DFT results

Calculations on ordered Hf0.5Ti0.5S0.5Se1.5 (space group No. 156) with optB88-vdW yield a mean density of states in a window of roughly ±0.4 eV centred on EF of 0.201 states/eV per atom.

With PBEsol, we obtain for zirconium replacing niobium (ZrNb) in HfNbCN (space group No. 160) (1/7 substitution) a mean density of states in a window of roughly ±0.4 eV centred on EF of 0.298 states/eV per atom.

With LDA, we obtain for the neutral potassium vacancy (VK) in KNi2Se2 (space group No. 139) (25-atom supercell) (remark: doubtful: the average over energy may be far from the value at the Fermi level itself, and can even change the other way) a mean density of states in a window of roughly ±0.4 eV centred on EF of 1.126 states/eV per atom.

With PBEsol, we obtain for NbC (space group No. 194) (remark: doubtful) a mean density of states in a window of roughly ±0.4 eV centred on EF of 0.434 states/eV per atom.

Calculations on Sr8GaHg7 (space group No. 139) (short dopant–dopant distance) with PBE yield a mean density of states in a window of roughly ±0.4 eV centred on EF of 0.681 states/eV per atom and a pairwise interaction energy ΔE_int (positive = repulsive) of -0.001 eV.

Calculations on neutral boron in an interstitial position (B_i) in TiMo2Si6 (space group No. 21) (36-atom supercell) with optB88-vdW yield a mean density of states in a window of roughly ±0.4 eV centred on EF of 0.328 states/eV per atom.

With r2SCAN+D3(BJ)-ATM, we obtain for TaNbWSe4S2 (space group No. 8) (remark: doubtful: the average over energy may be far from the value at the Fermi level itself, and can even change the other way) a mean density of states in a window of roughly ±0.4 eV centred on EF of 0.315 states/eV per atom.

Calculations on bismuth replacing selenium (BiSe) (site 5 of 8) in TaWMo2Se8 (space group No. 156) (1/24 substitution) with PBE yield a mean density of states in a window of roughly ±0.4 eV centred on EF of 0.193 states/eV per atom.

With r2SCAN, we obtain for Hf (space group No. 225) a mean density of states in a window of roughly ±0.4 eV centred on EF of 1.373 states/eV per atom.

With r2SCAN, we obtain for zinc replacing aluminum (ZnAl) (site 2 of 2) in Cu15Al4 (space group No. 123) (doped with 25% zinc) a mean density of states in a window of roughly ±0.4 eV centred on EF of 0.287 states/eV per atom.

Calculations on Zr substituting for Li in LiMg7 (space group P-6m2) (11.1% Zr) with r2SCAN+D3(BJ) yield a mean density of states in a window of roughly ±0.4 eV centred on EF of 0.367 states/eV per atom.

With PBEsol, we obtain for Mn2FeSSe2 (space group P3m1) a mean density of states in a window of roughly ±0.4 eV centred on EF of 0.780 states/eV per atom, a DOS spin polarization near EF of -16.18 % and a maximum site-projected spin moment of 3.819 μ_B.

Calculations on antimony replacing germanium (SbGe) (next to 6 Pd and 3 Ti) in TiPdGe (space group No. 189) (1/9 substitution) with r2SCAN yield a mean density of states in a window of roughly ±0.4 eV centred on EF of 0.549 states/eV per atom.

Calculations on nitrogen replacing carbon (NC) (3-fold site) in TaSiC2 (space group No. 186) (doped with 25% nitrogen) with PBE yield a mean density of states in a window of roughly ±0.4 eV centred on EF of 0.362 states/eV per atom.

In experiments on FeB (Pnma), the ordered moment is 1.1 μB (for Fe, 4 K, magnetisation). With PBE, we obtain for B27 FeB a mean density of states in a window of roughly ±0.4 eV centred on EF of 0.783 states/eV per atom, a DOS spin polarization near EF of -62.89 % and a maximum site-projected spin moment of 1.197 μ_B.

With GFN1-xTB (tight binding), we obtain for NbMoS3Se (space group P3m1) (remark: doubtful: it relaxed to a cell whose proportions differ from the given one's by over 8%) a mean density of states in a window of roughly ±0.4 eV centred on EF of 0.505 states/eV per atom.

With r2SCAN, we obtain for SnSi3Ge3C (space group No. 8) a mean density of states in a window of roughly ±0.4 eV centred on EF of 0.146 states/eV per atom.

With r2SCAN+rVV10, we obtain for lead replacing aluminum (PbAl) (site 2 of 3) in Ga3Al3N5P (space group No. 156) (1/9 substitution) a mean density of states in a window of roughly ±0.4 eV centred on EF of 0.090 states/eV per atom.

With PBEsol, we obtain for O substituting for N (site 1 of 2) in HfZr2N3 (space group C2/m) (16.7% O) a mean density of states in a window of roughly ±0.4 eV centred on EF of 0.336 states/eV per atom.

Calculations on a 2D sheet of CrWMo2As4I4 with optB88-vdW yield a mean density of states in a window of roughly ±0.4 eV centred on EF of 0.498 states/eV per atom, a DOS spin polarization near EF of 8.91 % and a maximum site-projected spin moment of 1.103 μ_B.

Calculations on Ag substituting for Cu (site 1 of 3) in AuCuSn2 (space group P312) (11.1% Ag) with r2SCAN yield a mean density of states in a window of roughly ±0.4 eV centred on EF of 0.339 states/eV per atom.

Calculations on a neutral gold-on-indium antisite (AuIn) in AuAg9In2 (space group No. 123) (24-atom supercell) with vdW-DF (remark: doubtful) yield a mean density of states in a window of roughly ±0.4 eV centred on EF of 0.285 states/eV per atom.

With r2SCAN, we obtain for Si4Ge3C (space group No. 215) a mean density of states in a window of roughly ±0.4 eV centred on EF of 0.053 states/eV per atom and an enthalpy of mixing ΔH_mix from the F-43m end members SiGe and SiC of 285.0 meV/atom.

Calculations on antimony replacing tellurium (SbTe) in CoNiTe2 (space group No. 164) (doped with 5.56% antimony) with PBE yield a mean density of states in a window of roughly ±0.4 eV centred on EF of 0.802 states/eV per atom.